According to PBE+U, Na2CrOF4 [Cmcm] has a cell parameter a of 3.670 Å, a b of 11.84 Å and a c of 10.92 Å.

According to LDA, cubic strontium titanate [Pm-3m] has a cell parameter a of 3.854 Å, a calculated density of 5.322 g/cm^3, a nearest-neighbor distance averaged over all atoms of 2.087 Å, a shortest Ti nearest-neighbour distance of 1.927 Å and a maximum first-shell bond length around titanium of 1.927 Å. In experiments on SrTiO3 (Pm-3m), a = 3.913 Å (powder X-ray diffraction) and the density is 5.11 g/cm³ (theoretical full density).

At the LDA level, Mn6PtNiN2 [P4/mmm] (+2.4% biaxial strain in the (001) plane) shows a cell parameter a of 3.751 Å, a c of 7.237 Å, a calculated density of 9.968 g/cm^3, a nearest-neighbor distance averaged over all atoms of 1.993 Å, a shortest N nearest-neighbour distance of 1.796 Å and a maximum first-shell bond length around nitrogen of 1.876 Å.

At the GGA-PBE level, Tl2Pb2CuO6 [I4/mmm] shows a cell parameter a of 3.831 Å, a c of 23.29 Å, a calculated density of 9.547 g/cm^3 and a nearest-neighbor distance averaged over all atoms of 2.117 Å.

At the GGA-PBEsol level, In3GaSe4 [Cmmm] shows a cell parameter a of 8.126 Å, a b of 11.48 Å, a c of 4.048 Å, a calculated density of 6.423 g/cm^3 and a nearest-neighbor distance averaged over all atoms of 2.863 Å.

According to GGA-PBE, Sr2Hg2CTe [P-6] (at 1.5 GPa) has a cell parameter a of 7.905 Å, a c of 8.747 Å, a calculated density of 7.536 g/cm^3, a nearest-neighbor distance averaged over all atoms of 2.875 Å, a shortest Te nearest-neighbour distance of 3.161 Å and a maximum first-shell bond length around tellurium of 3.461 Å.

At the GGA-PBEsol level, InAlN2 [P3m1] (+0.75% uniaxial strain along [0001]) shows a cell parameter a of 3.298 Å, a c of 5.483 Å, a calculated density of 5.460 g/cm^3, a nearest-neighbor distance averaged over all atoms of 1.956 Å, a shortest In nearest-neighbour distance of 2.095 Å and a maximum first-shell bond length around indium of 2.180 Å.

At the GGA-PBE level, Y5Ni15B4 [P4/mmm] shows a cell parameter a of 3.774 Å and a c of 21.84 Å.

At the PBE+D3(BJ) level, Sn2Pt2S7Se [P3m1] (-1.5% biaxial strain in the (0001) plane) shows a cell parameter a of 3.580 Å, a c of 21.84 Å, a calculated density of 6.378 g/cm^3, a nearest-neighbor distance averaged over all atoms of 2.485 Å, a shortest Sn nearest-neighbour distance of 2.558 Å and a maximum first-shell bond length around tin of 2.660 Å.

At the GGA-PBE level, SnSiO4 [I4_1md] shows a cell parameter a of 6.465 Å, a c of 5.944 Å, a calculated density of 5.635 g/cm^3, a nearest-neighbor distance averaged over all atoms of 1.824 Å, a shortest Sn nearest-neighbour distance of 2.039 Å and a maximum first-shell bond length around tin of 2.068 Å.

At the GGA-PBE level, Cu2SSe [P-6m2] shows a cell parameter a of 3.937 Å, a c of 17.06 Å, a calculated density of 5.180 g/cm^3, a nearest-neighbor distance averaged over all atoms of 2.311 Å, a shortest Cu nearest-neighbour distance of 2.273 Å and a maximum first-shell bond length around copper of 2.492 Å.

According to r²SCAN, Zn5S4Se [I-4m2] (-2.4% biaxial strain in the (001) plane) has a cell parameter a of 3.758 Å, a c of 27.95 Å, a calculated density of 4.493 g/cm^3, a nearest-neighbor distance averaged over all atoms of 2.333 Å, a shortest Se nearest-neighbour distance of 2.414 Å and a maximum first-shell bond length around selenium of 2.414 Å.

According to PBE+D3(BJ), SnZnO2 [P4mm] has a cell parameter a of 3.872 Å, a c of 4.452 Å, a calculated density of 5.375 g/cm^3, a nearest-neighbor distance averaged over all atoms of 2.069 Å, a shortest Sn nearest-neighbour distance of 2.227 Å and a maximum first-shell bond length around tin of 2.227 Å.

According to LDA, TaVF [Cm] (+2% biaxial strain in the (001) plane) has a cell parameter a of 4.461 Å, a b of 3.120 Å, a c of 5.744 Å, a calculated density of 10.49 g/cm^3, a nearest-neighbor distance averaged over all atoms of 2.110 Å and a shortest V nearest-neighbour distance of 2.028 Å.

At the r²SCAN+D3(BJ) level, TiBr4 [C2/c] shows a cell parameter a of 12.28 Å, a b of 7.539 Å, a c of 6.319 Å, a calculated density of 4.173 g/cm^3, a nearest-neighbor distance averaged over all atoms of 2.414 Å and a conventional unit-cell parameter β of 90.53 deg. Measurements on TiBr4 (β, Pa-3) find a density of 3.37 g/cm³ (298 K).

According to r²SCAN, PbCuSe2 [P4/mmm] has a cell parameter a of 4.079 Å, a c of 5.580 Å, a calculated density of 7.666 g/cm^3 and a nearest-neighbor distance averaged over all atoms of 2.790 Å.

At the GGA-PBE level, Ta3Cr2Ga6 [Pmmn] shows a cell parameter a of 5.194 Å, a b of 8.513 Å and a c of 7.635 Å.

According to GGA-PBEsol, NiCoO2 [R-3m] (+0.75% biaxial strain in the (0001) plane) has a cell parameter a of 2.801 Å, a c of 16.62 Å, a calculated density of 6.600 g/cm^3, a nearest-neighbor distance averaged over all atoms of 1.820 Å, a shortest Co nearest-neighbour distance of 1.887 Å and a maximum first-shell bond length around cobalt of 1.887 Å.

At the GGA-PBEsol level, MgCdSnGeO6 [R3] (+1% uniaxial strain along [1-100]) shows a cell parameter a of 5.287 Å, a c of 13.74 Å, a calculated density of 6.393 g/cm^3, a nearest-neighbor distance averaged over all atoms of 1.972 Å, a shortest Cd nearest-neighbour distance of 2.168 Å and a maximum first-shell bond length around cadmium of 2.175 Å.

At the GGA-PBEsol level, LaAlO3 [Imma] (-1% uniaxial strain along [001]) shows a cell parameter a of 5.343 Å, a b of 7.566 Å, a c of 5.309 Å, a calculated density of 6.620 g/cm^3, a nearest-neighbor distance averaged over all atoms of 2.004 Å and a shortest La nearest-neighbour distance of 2.446 Å. Experimentally, unstrained LaAlO3 (rhombohedral perovskite, R-3c) has a density of 6.51 g/cm³.

According to GGA-PBEsol, Zn2GaAl3O8 [Cm] (+2% uniaxial strain along [010]) has a cell parameter a of 17.09 Å, a b of 3.152 Å, a c of 5.292 Å, a calculated density of 4.799 g/cm^3, a nearest-neighbor distance averaged over all atoms of 1.901 Å and a shortest Zn nearest-neighbour distance of 1.947 Å.

According to r²SCAN, ScAl2InO6 [R3] has a cell parameter a of 5.110 Å, a c of 13.24 Å, a calculated density of 5.152 g/cm^3 and a nearest-neighbor distance averaged over all atoms of 1.922 Å.

According to PBE+U, LiCr3Mn2O8 [R-3m] has a cell parameter a of 5.983 Å and a c of 14.77 Å.

According to GGA-PBE, ZrTiSi2 [Pmn2_1] (-1.5% uniaxial strain along [100]) has a cell parameter a of 3.671 Å, a b of 6.818 Å, a c of 5.196 Å, a calculated density of 4.987 g/cm^3, a nearest-neighbor distance averaged over all atoms of 2.533 Å and a shortest Ti nearest-neighbour distance of 2.578 Å.

According to PBE+D3(BJ), AuBr [P42/ncm] has a cell parameter a of 4.207 Å, a c of 12.35 Å, a calculated density of 8.415 g/cm^3, a nearest-neighbor distance averaged over all atoms of 2.485 Å, a shortest Br nearest-neighbour distance of 2.485 Å and a maximum first-shell bond length around bromine of 2.485 Å. In experiments on AuBr (P42/ncm), a = 4.296, c = 12.146 Å (diffraction). In experiments on AuBr (phase not stated), the density is 7.9 g/cm³.

At the rev-vdW-DF2 level, CuGeSb2S5 [P3m1] (+1% biaxial strain in the (0001) plane) shows a cell parameter a of 3.833 Å, a c of 14.78 Å, a calculated density of 4.769 g/cm^3, a nearest-neighbor distance averaged over all atoms of 2.624 Å, a shortest S nearest-neighbour distance of 2.512 Å and a maximum first-shell bond length around sulfur of 2.882 Å.

According to GGA-PBEsol, GeSi2O6 [C2] (+2% biaxial strain in the (001) plane) has a cell parameter a of 8.841 Å, a b of 5.029 Å, a c of 5.475 Å, a calculated density of 3.067 g/cm^3, a nearest-neighbor distance averaged over all atoms of 1.639 Å and a shortest Ge nearest-neighbour distance of 1.741 Å.

According to GGA-PBE, Ta2O5 [Pmmn] has a cell parameter a of 3.870 Å, a b of 13.13 Å, a c of 3.905 Å, a calculated density of 7.398 g/cm^3, a nearest-neighbor distance averaged over all atoms of 1.923 Å and a d_min(Ta–any atom) of 1.884 Å. Experimentally, Ta2O5 (orthorhombic) has a density of 8.27 g/cm³.

At the GGA-PBE level, NbCrCSi [R3m] (at 6 GPa) shows a cell parameter a of 2.970 Å, a c of 19.13 Å, a calculated density of 6.306 g/cm^3, a nearest-neighbor distance averaged over all atoms of 2.166 Å and a ⟨d⟩ from the Nb site to its 3 NNs of 2.173 Å.

According to GGA-PBE, MgRuSn4 [I4/mcm] (+2.4% biaxial strain in the (001) plane) has a cell parameter a of 7.015 Å, a c of 11.26 Å, a calculated density of 7.195 g/cm^3, a nearest-neighbor distance averaged over all atoms of 2.888 Å, a shortest Ru nearest-neighbour distance of 2.815 Å and a maximum first-shell bond length around ruthenium of 2.924 Å. When unstrained MgRuSn4 (I4/mcm) is measured, a = 6.747, c = 11.181 Å (diffraction).

At the r²SCAN level, YSc4InN6 [Amm2] (-2.4% biaxial strain in the (001) plane) shows a cell parameter a of 4.505 Å, a b of 11.05 Å, a c of 6.752 Å, a calculated density of 4.618 g/cm^3, a nearest-neighbor distance averaged over all atoms of 2.153 Å and a shortest In nearest-neighbour distance of 2.223 Å.

According to GGA-PBEsol, CdZnTe2 [P-4m2] (+1.2% biaxial strain in the (110) plane) has a cell parameter a of 4.419 Å, a c of 6.390 Å, a calculated density of 5.765 g/cm^3, a nearest-neighbor distance averaged over all atoms of 2.691 Å, a shortest Cd nearest-neighbour distance of 2.802 Å and a maximum first-shell bond length around cadmium of 2.802 Å.